Formula & Symmetry & System & experiment & Functional & Remark & Result \\
\hline
monoclinic Ge$_3$As$_2$P & No. 12 & - & - & strained cells' stresses (r2SCAN+rVV10) & - & longitudinal modulus, as AMSET was given it 69 GPa \\
orthorhombic SnS$_2$ (stannic sulfide) & No. 72 & - & - & HSE06+D3 & - & net magnetic moment 0.00 μB/atom \\
tetragonal intermetallic TaMn$_3$Ni$_{12}$(113) surface & No. 123 & - & - & r2SCAN & - & surface energy 2.39 J/m2 \\
tetragonal Ca$_2$YW$_2$O$_8$(AsO$_4$) & No. 88 & - & density = 5.95 g/cm³ (paraniite-(Y), single crystal, calculated from X-ray cell) & r2SCAN+rVV10 & - & density 6.02 g/cm³; energy above competing phases -7 meV/atom; cohesive energy 6.33 eV/atom \\
Ca3In2O6 & Pmc21 & - & - & r2SCAN with independent particles and HSE06's gap, where absorption reaches 1 per μm & - & photon energy at which absorption reaches 1 per μm 4.13 eV \\
CoNiCuGe2 & P3m1 & - & - & r2SCAN & - & computed band gap 0.00 eV \\
monoclinic Zn$_2$CoTeO$_6$ & No. 15 & - & - & derived from displacements and Berry phases for the dielectric response (r2SCAN+U) & - & lowest polar vibration 101 cm⁻¹ \\
tetragonal copper indium tin selenide CuInSnSe$_4$ & No. 82 & - & - & r2SCAN+rVV10 & without LO-TO splitting & highest zone-center phonon frequency 229 cm-1 \\
orthorhombic Cs$_2$TeO$_4$ (caesium tellurate) & No. 62 & (011) face & - & r2SCAN+rVV10 & - & surface energy 0.35 J/m2 \\
tetragonal intermetallic SrAu$_8$Zn$_4$ & No. 139 & - & - & Meep, on r2SCAN & - & wire-grid extinction ratio at 365 nm 15.0 dB; wire-grid transmittance at 365 nm 59 % \\
defect chalcopyrite cadmium gallium sulfide & No. 82 & - & - & a thermal average over PBEsol's bands (fitted to HSE06's) & - & electrons' conductivity mass on HSE06's bands 0.247 mₑ \\
hexagonal CdTe (cadmium(II) telluride) & No. 186 & - & CdTe (F-43m): thermal conductivity = 7.5 W/(m K) (300 K) & HSE06 & - & lattice thermal conductivity along a at 300 K by the Boltzmann equation in HSE06 5.21 W/(m K); lattice thermal conductivity along b at 300 K by the Boltzmann equation in HSE06 5.21 W/(m K); lattice thermal conductivity along c at 300 K by the Boltzmann equation in HSE06 4.67 W/(m K); free path beyond which half of the heat is carried at 300 K by the Boltzmann equation in HSE06 177.6 nm; mean lattice thermal conductivity with one isotope of each element at 300 K by the Boltzmann equation in HSE06 5.10 W/(m K); share of the heat-carrying phonons' scattering that is by four-phonon collisions at 300 K by the Boltzmann equation in HSE06 21.8 % \\
rhombohedral Ni$_3$C (trinickel carbide) & No. 167 & (11$\bar{2}$6) face, without spin polarization & - & PBEsol & - & surface energy 2.31 J/m2 \\
tetragonal CsPO$_2$N$_2$H$_4$ & No. 96 & - & - & r2SCAN & - & density 3.12 g/cm³; energy above competing phases -33 meV/atom; cohesive energy 4.02 eV/atom \\
monoclinic calcium rhodium iridium oxide Ca$_2$RhIrO$_6$ & No. 12 & - & - & r2SCAN & - & formation energy -1.92 eV/atom \\
X2-yttrium oxyorthosilicate & - & - & optical gap = 6.69 eV (8 K) & G0W0 with spin-orbit coupling & - & computed band gap 7.30 eV \\
rhombohedral ZnAlAsS & No. 160 & - & - & r2SCAN & - & density 3.89 g/cm³; energy above competing phases 3 meV/atom; cohesive energy 3.52 eV/atom \\
tetragonal lithium zinc selenide LiZn$_3$Se$_4$ & No. 121 & - & - & r2SCAN+rVV10 & - & density 4.82 g/cm³; energy above competing phases 112 meV/atom; cohesive energy 2.96 eV/atom; states at Fermi level 0.45 per eV per atom \\
rhombohedral calcium zirconium nitride CaZrN$_2$ & No. 166 & - & - & r2SCAN & - & density 4.98 g/cm³; energy above competing phases -161 meV/atom; cohesive energy 6.10 eV/atom \\
Ga3Se4 & P-43m & - & - & G₀W₀@r2SCAN & - & narrowing of the bands at the Fermi level by G0W0 from r2SCAN -5 %; occupied bandwidth by G0W0 from r2SCAN 1.49 eV; quasiparticle weight Z at the Fermi level by G0W0 from r2SCAN 0.674 \\
orthorhombic Ag$_2$GeTeS$_2$ & No. 44 & - & - & r2SCAN & - & formation energy -0.23 eV/atom \\
ilmenite-type CuVO$_3$ & No. 148 & wavelength: 1000, thickness: 2500, diameter: 30, bias: 5, gap: HSE06, bands: semilocal & - & a photodiode's simulation (drift-diffusion, with HSE06's gap and AMSET on r2SCAN+U's bands) & for evenly absorbed light, since the calculation absorbs none & photodiode bandwidth 0.21 GHz; saturation current density 105.7 A/cm² \\
monoclinic Sc$_3$Se$_2$S$_2$(101) surface & No. 12 & - & - & r2SCAN+rVV10 & - & surface energy 0.70 J/m2 \\
cubic intermetallic HfMn$_3$Pd$_{12}$ & No. 229 & - & - & r2SCAN & - & volume 15.1 Å³/atom \\
orthorhombic hafnium indium oxide Hf$_3$InO(011) surface & No. 63 & - & - & r2SCAN & - & surface energy 1.68 J/m2 \\
Sr2ZnAl3 & Cm & - & - & isotropic Eliashberg theory in r2SCAN & - & superconducting temperature by isotropic Eliashberg theory 0.0 K \\
orthorhombic Zn$_2$SiO$_4$ (zinc orthosilicate) & No. 62 & - & Zn2SiO4 (rhombohedral, R-3): size of the birefringence = 0.02; Zn2SiO4 (willemite, R-3): refractive index = 1.691 (at 589 nm) & HSE06, of the electrons alone, at long wavelengths & - & birefringence 0.042; refractive index 1.801 \\
monoclinic Cu$_2$SiTe$_3$ & No. 9 & temperature: 600, bands: hse06, carriers: holes, doping: 19 & - & strained cells' levels (r2SCAN, without spin-orbit coupling) & - & holes' deformation potential 2.5 eV \\
tetragonal intermetallic BaCdGa$_3$ & No. 119 & - & - & r2SCAN & - & volume 23.7 Å³/atom \\
tetragonal Mo$_3$P (trimolybdenum phosphide) & No. 121 & - & - & r2SCAN & - & net magnetic moment 0.00 μB/atom \\
triclinic indium iodide InI$_7$ & No. 2 & - & - & r2SCAN+rVV10 & - & formation energy -0.28 eV/atom \\
orthorhombic magnesium germanium nitride & - & - & - & strained cells' levels (r2SCAN, without spin-orbit coupling) & - & electrons' deformation potential 5.3 eV \\